First-principles data

compound; space group; case; functional; remark; result; observed
NbMnSi; P-62m; +3% equibiaxial strain in (0001); WC; -; "mean density of states in a window of roughly ±0.2 eV centred on EF 0.864 states/eV per atom; electron spin polarization in an energy window around EF 60.31 %; max. atomic spin moment ms 0.640 μB"; -
Ge2SbInO5; P3m1; -; rev-vdW-DF2; -; ΔEf -1.05 eV/atom; -
Li2NiIn; F-43m; +1.2% biaxial strain in the (111) plane; DFT-PBEsol; -; "mean density of states in a window of roughly ±0.2 eV centred on EF 0.467 states/eV per atom; mean Fermi velocity ⟨vF⟩ 6.757 10⁵ m/s; E_strained − E_unstrained 1.628 meV per atom; ⟨σ∥⟩ (tension positive) 1.700 GPa"; -
BaSrHfTiO6; P4/nmm; -0.75% equibiaxial strain in (001); DFT-r2SCAN; doubtful; CBM effective mass 0.72 m_e; -
Al2Ir; P4/mmm; -; DFT-r2SCAN; -; calculated bandgap 0.00 eV; -
MgSO; R3m; -0.8% equibiaxial strain in (0001); vdW-DF; -; atomic volume 15.5 Å^3/atom; -
Hg2AsI; P3m1; -; PET-MAD-S 1.6 (machine-learned potential); -; lowest zone-center optical phonon frequency (negative if imaginary) 16.15 cm-1; -
Al2PAs; P3m1; +3.6% shear strain between [1-100] and [0001]; MACE-MPA-0 (machine-learned potential); -; "E_strained − E_unstrained 2.700 meV per atom; shearing stress (τ) 1.083 GPa"; -
BiSbSe2Te; -; sheet; HSE03; -; CBM depth below vacuum 4.64 eV; -
Mg2ZnO3; C2/m; -3% biaxial strain parallel to (001), zero out-of-plane strain; DFT-PBEsol; -; "mean nearest-neighbor separation 2.048 Å; shortest bond length from Mg to its first coordination sphere 2.042 Å; maximum first-shell Mg–neighbour separation r_max 2.092 Å"; -
Ti2Al3C4; P6_3/mmc; -0.5% equibiaxial strain in (11-20); DFT-PBE; -; "mean density of states in a window of roughly ±0.4 eV centred on EF 0.164 states/eV per atom; E_strained − E_unstrained 0.692 meV per atom; ⟨σ∥⟩ (tension positive) -1.971 GPa"; -
ZrTaTi2Si4; Pmmm; -1.2% equibiaxial strain in (100); DFT-PBEsol; -; "unit cell dimension a 3.694 Å; lattice constant b 4.380 Å; lattice parameter c 7.495 Å; D_calc 6.576 g cm⁻³; mean nearest-neighbor separation 2.615 Å; shortest bond length from Zr to its first coordination sphere 2.661 Å"; -
InTe; -; sheet, on the lattice of InSe; DFT-PBE; -; E_vac − E_VBM 5.00 eV; -
monoclinic ZrO2; P21/c; -; HSE06@PBE; -; calculated Eg (direct) 5.686 eV; smallest direct gap = 5.3 eV (monoclinic, electron energy loss spectroscopy)
Ti2MnGaSi3; Cmcm; -; DFT-PBE; -; atomic volume 14.4 Å^3/atom; -
Sr2PbTiO6; P4mm; strained +3% in shear between [110] and [001]; DFT-PBE; doubtful: the result may have an error that comes from the set-up or the analysis; maximum first-shell Sr–neighbour separation r_max 2.929 Å; -
SnPtS3Se; P3m1; -; PBE+D3(BJ); -; "unit cell dimension a 3.648 Å; lattice parameter c 11.04 Å; D_calc 6.383 g cm⁻³; mean nearest-neighbor separation 2.512 Å; shortest bond length from S to its first coordination sphere 2.410 Å; maximum first-shell S–neighbour separation r_max 2.583 Å"; -
NbW2CN2; P3m1; -; SevenNet-0 (machine-learned potential); -; lowest zone-center optical phonon frequency (negative if imaginary) 54.16 cm-1; -
PtPdSi2; Pmn2_1; in the PtNiSi2 lattice; DFT-PBE; -; mean density of states in a window of roughly ±0.2 eV centred on EF 0.211 states/eV per atom; -
MnFe2; C2/m; -1.2% uniaxial strain along [001]; MEAM (force field); -; "E_strained − E_unstrained 0.776 meV per atom; uniaxial stress (tension positive) -1.793 GPa"; -
Eu2PtGa10; I4/mmm; -; PBE+U; -; "unit cell dimension a 4.417 Å; lattice parameter c 27.31 Å"; -
Ag; I4/mmm; -; DFT (LDA); -; atomic volume 16.2 Å^3/atom; Ag (Fm-3m): volume = 16.87 Å³/atom (diffraction)
paraelectric LiNbO3; -; -; DFT (LDA); -; calculated bandgap 2.33 eV; LiNbO3 (R3c): optical gap = 3.8 eV (single crystal, onset of fundamental absorption, approximate)
PbSi3Ge4; Pmm2; -; DFT-PBEsol; doubtful; mean density of states in a window of roughly ±0.2 eV centred on EF 0.067 states/eV per atom; -
tetragonal WSi2; -; -1.5% equibiaxial strain in (001); DFT-PBEsol; -; strain perpendicular to the (001) plane 0.596 %; -
BiCl3; -; freestanding sheet, both in-plane lattice constants changed by -1.2%; HSE06@PBE; -; E_vac − E_VBM 8.32 eV; -
cubic SrZrO3; Pm-3m; -; DFT-PBE; -; "D_calc 5.178 g cm⁻³; mean nearest-neighbor separation 2.260 Å; unit cell dimension a 4.174 Å; mean distance d_avg of the 6 nearest atoms from the Zr site 2.087 Å"; density = 5.48 g/cm³ (cubic perovskite, pycnometry), a = 4.154 Å (cubic perovskite, high-temperature phase, stable above 1360 K)
Mn3IrC; P-4m2; -; DFT-PBE; -; magnetization M 0.00 Bohr magnetons per atom; -
ordered Na0.5Li0.5Cl; Amm2; -; PET-OMAD-S (machine-learned potential); without LO-TO splitting; highest-frequency Γ mode without LO–TO splitting 384 cm-1; -
HfOsSi; P-62m; +2.4% [11-20] uniaxial strain; DFT (LDA); doubtful: the average over energy may be far from the value at the Fermi level itself, and can even change the other way; mean density of states in a window of roughly ±0.2 eV centred on EF 0.454 states/eV per atom; -
Al2B4N5P; Cm; -; r²SCAN+rVV10; -; ΔEf -0.86 eV/atom; -
LiOH; P4/nmm; uniaxial [110] strain of -2.4%, laterally clamped; GW (G₀W₀@PBE); -; calculated Eg (direct) 7.501 eV; -